| Crystal | Symmetry | System | Theory | Result | observed |
|---|---|---|---|---|---|
| Ni20Sn3B6 | Fm-3m | - | r2SCAN | atomic volume 10.2 Å³ per atom | volume = 10.26 Å³/atom (diffraction) |
| Ba3In3Ge2TaO14 | P3 | - | r2SCAN | stabilisation energy of the self-trapped hole relative to the delocalised hole 0.92 eV; energy of the self-trapped hole level above the valence band maximum 2.29 eV | - |
| LaRu2P2 | Immm | - | r2SCAN | atomic volume 18.6 Å³ per atom | - |
| HgCd2O3 | R-3m | - | r2SCAN | net magnetic moment μ 0.00 μ_B/atom | - |
| ZrPtAu | P-4m2 | - | r2SCAN | bulk modulus K 182 GPa | - |
| GaAlSeS | P63mc | - | r2SCAN | volumetric mass density 3.58 g/cm3; energy relative to competing phases 50 meV atom⁻¹; crystal binding energy relative to isolated atoms 3.83 eV atom⁻¹ | - |
| YbPtInGa | Pnma | - | r2SCAN | volumetric mass density 11.15 g/cm3; energy relative to competing phases 31 meV atom⁻¹; crystal binding energy relative to isolated atoms 4.09 eV atom⁻¹; DOS at the Fermi level 0.79 per eV per atom | - |
| Na2ZnZrSe4 | Cm | - | r2SCAN+rVV10 | atomic volume 23.3 Å³ per atom | - |
| orthorhombic SiS2 | Ibam | - | r2SCAN+rVV10 | smallest vertical gap to the next band up among states near the conduction band edge 0.97 eV; electron effective mass in the lightest direction 0.72 mₑ; m*e along the heaviest axis 1.34 mₑ; magnitude of the exchange splitting of the conduction band edge 0.00 eV; energy separation to the next conduction band at the CBM 1.21 eV; closest approach in energy of the top valence band to the next lower band around the VBM 0.81 eV | - |
| Ba2SiSe4 | Pnma | - | r2SCAN+rVV10 | atomic volume 29.6 Å³ per atom | - |
| Ti2Cd4N | P-3m1 | - | r2SCAN | weighted surface energy of the Wulff shape 0.89 J/m²; dominant facet family's share of the equilibrium crystal shape (ECS) area 41 %; flatness of the equilibrium crystal habit 1.64; elongation of the equilibrium morphology 1; equilibrium morphology sphericity 0.85; formation energy of a 5 nm nanoparticle -0.517 eV atom⁻¹ | - |
| ScMg5 | P3m1 | H in an interstitial position (H_i) | r2SCAN | change in the cell's net magnetic moment due to a single hydrogen interstitial 0.31 Bohr magnetons | - |